Computed values

With r²SCAN+D3(BJ)+SOC, we obtain for NbAuAl (11-20) (space group P-6m2) (thickness t = 8.7 Å) a computed Eg of 0.00 eV.

Calculations on Ir5ZnAl4 (space group P4/mmm) with r2SCAN meta-GGA yield a density of states within about 0.2 eV of the Fermi energy of 0.121 states/eV per atom.

Calculations on BaMnPtO6 (11-20) (space group P312) (thickness t = 5.1 Å) with r²SCAN+rVV10 yield an ionization potential of 6.43 eV.

Calculations on TiVCrMn (110) (space group F-43m) (thickness t = 4.1 Å) with r²SCAN-L yield a density of states within about 0.2 eV of the Fermi energy of 1.531 states/eV per atom.

With r²SCAN+D3(BJ), we obtain for aluminum on the tungsten site (AlW) (next to 6 Se) in NbW3S2Se6 (space group Imm2) (on 1 of 6 sublattice sites) a substitution energy of 2.60 eV.

With BEEF-vdW, we obtain for potassium on the bismuth site (KBi) (site 2 of 2) in rhombohedral barium bismuthate (on 1 of 8 sublattice sites) a substitution energy of 1.21 eV.

With MACE-MPA-0 (machine-learned potential), we obtain for NbRu4CuAl4 (space group Amm2) (remark: without LO-TO splitting) a top zone-centre optical mode of 358 cm⁻¹.

With HSE06 hybrid DFT, we obtain for CoPd (10-10) (space group P-3m1) (thickness t = 9.1 Å) a magnetic moment of 1.17 μ_B/atom.

Calculations on neutral yttrium on the palladium site (YPd) (4-fold site) in YPd6Ga4 (space group P-6m2) (supercell size: 33 atoms) with r²SCAN+SOC yield a density of states within about 0.4 eV of the Fermi energy of 0.380 states/eV per atom.

With r2SCAN meta-GGA, we obtain for niobium on the scandium site (NbSc) (site 3 of 3) in YSc3Cu4 (space group P4/mmm) (on 1 of 12 sublattice sites) a unit cell dimension a of 4.645 Å, a length of lattice vector c of 6.591 Å, a ⟨d⟩ from the doped site to its 8 NNs of 2.646 Å and a lattice volume change on a per-atom basis of -0.698 %.

With r²SCAN+rVV10, we obtain for a neutral silicon vacancy defect (VSi) (10-fold site) in Mn6B2Si (space group Immm) (36-atom host supercell, chemical potentials taken from the elemental phases) (remark: doubtful: the cells may be in different spin or electronic states, so their differences needn't come from the stated change) an E_form of -2.74 eV.

With HSE06 hybrid DFT, we obtain for the (11-20) surface of HgZn2S3 (space group P3m1) (5.8 Å film) a specific surface energy of 0.36 J/m2.

Calculations on the (100) surface of BaAg2SiS2Te2 (space group C2) (17.8 Å film) with HSE12s (remark: doubtful: the cells may differ in a second way, such as a distortion that only some of them made, so their differences needn't come from the stated change) yield an ionization potential of 5.74 eV.

With vdW-DF3-opt1, we obtain for Al2InGaP3Sb (space group Amm2) a heat of formation of -0.36 eV/atom.

Calculations on cadmium on the tantalum site (CdTa) in B-tantalum pentoxide (on 1 of 8 sublattice sites) with DFT-LDA (remark: doubtful: it includes the strain energy of another functional's geometry) yield a substitution energy of 13.23 eV.

Calculations on BeSb2 (space group C2/c) with r2SCAN meta-GGA yield a heat of formation of -0.01 eV/atom.

With DD-PBE0, we obtain for germanium on the indium site (GeIn) in tetragonal Rb2KInF6 (on 1 of 4 sublattice sites) a computed maximum bandgap in the neighbourhood of the Fermi energy of 6.108 eV, a computed HOMO-LUMO energy gap ΔEHL of 4.400 eV, a total magnetization of the cell of 1 μ_B and a maximum spin magnetic moment on a single atom of 0.331 μ_B.

Calculations on Ti2CoAl (11-20) (space group R3m) (thickness t = 4.3 Å) with PBEsol+DMFT yield a max. long-lived d moment (PM state) of 0.447 μ_B, a max. instantaneous d moment of 1.744 μ_B and a quasiparticle mass enhancement of 1.416.

With r²SCAN+rVV10, we obtain for the (101) surface of Co2CuAl4 (space group I4/mmm) (11.0 Å film) a vacuum work function of 4.28 eV.

Calculations on the (001) surface of KICl2 (space group C2/c) (4.3 Å film) with GGA-PBEsol yield a computed Eg of 2.64 eV.

With r²SCAN+D4, we obtain for gold on the gallium site (AuGa) in chalcopyrite silver gallium selenide (on 1 of 8 sublattice sites) (remark: doubtful: the moment doesn't fit the electron count, so bands are partly filled on this k-mesh) a total magnetization of the cell of 0.586 μ_B and a maximum spin magnetic moment on a single atom of 0.065 μ_B.

With HLE16, we obtain for nitrogen on the oxygen site (NO) (site 2 of 2) in germanium dioxide (space group I-4) (on 1 of 24 sublattice sites) a computed maximum bandgap in the neighbourhood of the Fermi energy of 2.082 eV and a computed HOMO-LUMO energy gap ΔEHL of 2.082 eV. Experimentally, undoped GeO2 (rutile, P42/mnm) has a band gap of 4.6 eV (single crystal, spectroscopic ellipsometry).

With r2SCAN meta-GGA, we obtain for Ti2PBi (11-20) (space group P6_3/mmc) (thickness t = 7.3 Å) a specific surface energy of 1.43 J/m2.

Calculations on magnesium on the zinc site (MgZn) in chalcopyrite zinc tin arsenide (on 1 of 8 sublattice sites) with GGA-PBEsol yield a substitution energy of -0.39 eV.